First-principles data

HSE06 gives K2LiYb3S6 (space group C2/m) (remark: doubtful: a missing or small moment may come from starting with too little spin, or none) a density of states within about 0.4 eV of the Fermi level of 0.588 states/eV per atom.
r²SCAN+rVV10 gives tetragonal Mn2IrRh2PtAl2 (space group P-4m2, #115) (P-4m2 ordered phase, 100% dissimilar pairs) a density of states within about 0.4 eV of the Fermi level of 0.237 states/eV per atom, a spin polarisation near the Fermi level of 56.92 % and a largest spin moment on one atom of 3.897 μB.
r²SCAN predicts that tetragonal Rb3NiO2 (space group P42/mnm, #136) (spins antiparallel between neighbouring (001) planes) (remark: doubtful: the run may have ended in a false, metastable or unconverged electronic or spin state) has a density of states within about 0.4 eV of the Fermi level of 0.293 states/eV per atom, a largest spin moment on one atom of 0.854 μB and an energy relative to the ferromagnetic start of 104.0 meV per Ni atom.
HSE12s gives monoclinic Fe2Co2Cu5Au3 (space group Cm, #8) (ε_biax = -1.5% in the (001) plane) a density of states within about 0.4 eV of the Fermi level of 0.236 states/eV per atom, a spin polarisation near the Fermi level of -8.61 % and a largest spin moment on one atom of 3.521 μB.
TM predicts that orthorhombic ordered Hf0.25Zr0.25Ti0.5NbGe (space group Amm2, #38) has a density of states within about 0.4 eV of the Fermi level of 0.564 states/eV per atom.
GGA-PBEsol gives monoclinic ordered AgAl0.75Ga0.25Te2 (space group Cm, #8) (under uniaxial strain of -4.5% in the [001] direction, other dimensions fixed) a density of states within about 0.4 eV of the Fermi level of 0.101 states/eV per atom, an energy relative to the unstrained cell of 14.43 meV/atom and a uniaxial stress, positive in tension of -3.416 GPa.
GGA-PBEsol predicts that Pd8Sn2Bi (space group C2/m) has a density of states within about 0.4 eV of the Fermi level of 0.475 states/eV per atom.
r²SCAN+D3(BJ) gives trigonal ordered TiS0.2Se1.8 (space group P3m1, #156) a density of states within about 0.4 eV of the Fermi level of 0.305 states/eV per atom, a shear modulus (Hill average) of 26.13 GPa, a Young's modulus (Hill average) of 63.46 GPa, an elastic constant C11 of 123.3 GPa, an elastic constant C12 of 27.50 GPa and an elastic constant C13 of 12.52 GPa.
GGA-PBEsol gives tetragonal CrNi2Al (space group P4/mmm, #123) a density of states within about 0.4 eV of the Fermi level of 0.957 states/eV per atom, a spin polarisation near the Fermi level of 10.41 %, a largest spin moment on one atom of 2.256 μB and an energy relative to the Fm-3m order of 48.39 meV/atom.
r²SCAN gives Ga5Te6 (space group C2/m) a density of states within about 0.4 eV of the Fermi level of 0.291 states/eV per atom, a shear modulus (Hill average) of 27.49 GPa, a Young's modulus (Hill average) of 69.17 GPa, a Poisson's ratio (Hill average) of 0.258, a longitudinal speed of sound in a polycrystal of 3.630 km/s and a transverse speed of sound in a polycrystal of 2.073 km/s.
LAK predicts that cubic PtSbS (space group P213, #198) (pressurized to 6 GPa) has a density of states within about 0.4 eV of the Fermi level of 0.394 states/eV per atom.
GGA-PBEsol gives orthorhombic Al6PSb5 (space group Pmmm, #47) a density of states within about 0.4 eV of the Fermi level of 0.485 states/eV per atom.
GGA-PBEsol gives orthorhombic Zr3Pd3Al2Ga (space group Amm2, #38) (Amm2 ordered phase, 33% dissimilar pairs) a density of states within about 0.4 eV of the Fermi level of 0.514 states/eV per atom.
r²SCAN predicts that CoNiAu2Sn8 (space group Pmmm) has a density of states within about 0.4 eV of the Fermi level of 0.442 states/eV per atom and an energy relative to the I4/mmm order of -1.183 meV/atom.
GGA-PBEsol gives trigonal Ag2Cu4Pt3Sn3 (space group P3m1, #156) a density of states within about 0.4 eV of the Fermi level of 0.309 states/eV per atom.
LDA gives hexagonal Ga6IrTeSe (space group P-62m, #189) (remark: doubtful) a density of states within about 0.4 eV of the Fermi level of 0.324 states/eV per atom.
rVV10 predicts that C4H6Te4 (space group P21/c) has a density of states within about 0.4 eV of the Fermi level of 0.135 states/eV per atom and a Poisson's ratio (Hill average) of 0.322.
rVV10 gives monoclinic VSn2S4Se2 (space group Cm, #8) (NM calculation) a density of states within about 0.4 eV of the Fermi level of 0.488 states/eV per atom and an energy relative to the ferromagnetic start of 40.31 meV per V atom.
In the lab, LuNiO3 (Pnma) shows an ordered moment of 1.4 μB (for Ni, the larger of two Ni sites' moments, at 2 K, by neutron diffraction, on a powder). GGA-PBEsol gives orthorhombic lutetium nickelate (shear strain of +2.25% between the [010] and [100] directions) a density of states within about 0.4 eV of the Fermi level of 0.308 states/eV per atom, a spin polarisation near the Fermi level of 2.52 %, a largest spin moment on one atom of 0.631 μB, an energy relative to the unstrained cell of 1.700 meV/atom and a shear stress of 2.409 GPa.
LDA gives orthorhombic Nb6Mo5Ni (space group Immm, #71) a density of states within about 0.4 eV of the Fermi level of 0.748 states/eV per atom.
HSE06 gives monoclinic NiZn13 (space group C2/m, #12) a density of states within about 0.4 eV of the Fermi level of 0.199 states/eV per atom.
r²SCAN+rVV10 predicts that hexagonal rhenium ditelluride (space group P-6m2, #187) has a density of states within about 0.4 eV of the Fermi level of 0.654 states/eV per atom, an elastic constant C11 of 94.83 GPa, an elastic constant C12 of 97.46 GPa, an elastic constant C13 of 16.94 GPa, an elastic constant C33 of 30.03 GPa and an elastic constant C44 of 13.95 GPa.
HSE06 predicts that Ba5SrLa2In8 (space group I4/mmm) (+2% biaxial strain in the (100) plane, other dimensions held) has a density of states within about 0.4 eV of the Fermi level of 0.552 states/eV per atom, an energy relative to the unstrained cell of 6.628 meV/atom and a mean in-plane stress, positive in tension of 1.390 GPa.
MS-B86bl gives hexagonal Mo3VS8 (space group P-6m2, #187) a density of states within about 0.4 eV of the Fermi level of 0.101 states/eV per atom, a spin polarisation near the Fermi level of -46.47 % and a largest spin moment on one atom of 0.965 μB.
PBEsol+SOC predicts that trigonal NiAgB2F8 (space group P-3m1, #164) (remark: doubtful: the average over energy may be far from the value at the Fermi level itself, and can even change the other way) has a density of states within about 0.4 eV of the Fermi level of 0.293 states/eV per atom.
vdW-DF-C09 predicts that monoclinic Co2Pt3Pd2 (space group C2/m, #12) (ferromagnetic order) has a density of states within about 0.4 eV of the Fermi level of 1.179 states/eV per atom, a spin polarisation near the Fermi level of -39.35 % and a largest spin moment on one atom of 1.940 μB.
Experiment gives unstrained CrB2 (hexagonal C32 (AlB2-type), P6/mmm) an ordered moment of 0.5 μB (single crystal, for Cr, neutron scattering). GGA-PBEsol predicts that AlB2-type chromium diboride (+1% axial strain in the [0001] direction) has a density of states within about 0.4 eV of the Fermi level of 0.694 states/eV per atom, a largest spin moment on one atom of 1.153 μB, an energy relative to the unstrained cell of 0.738 meV/atom and a uniaxial stress, positive in tension of 3.401 GPa.
GGA-PBEsol gives WPO4 (space group Cmcm) (at 15 GPa) (remark: doubtful: a missing or small moment may come from starting with too little spin, or none) a density of states within about 0.4 eV of the Fermi level of 0.505 states/eV per atom.
LDA predicts that orthorhombic ZrPtGe (space group Pnma, #62) has a density of states within about 0.4 eV of the Fermi level of 0.306 states/eV per atom.
optB88-vdW gives Y5ScNi2Zn4 (space group C2/m) (+3% biaxial strain in the (001) plane, other dimensions held) a density of states within about 0.4 eV of the Fermi level of 0.775 states/eV per atom.
TM gives Ti6O (space group P-31c) a density of states within about 0.4 eV of the Fermi level of 0.807 states/eV per atom.
AM05 gives tetragonal Sc2CrCu9 (space group P4/mmm, #123) a density of states within about 0.4 eV of the Fermi level of 0.645 states/eV per atom, a spin polarisation near the Fermi level of -1.29 % and a largest spin moment on one atom of 3.527 μB.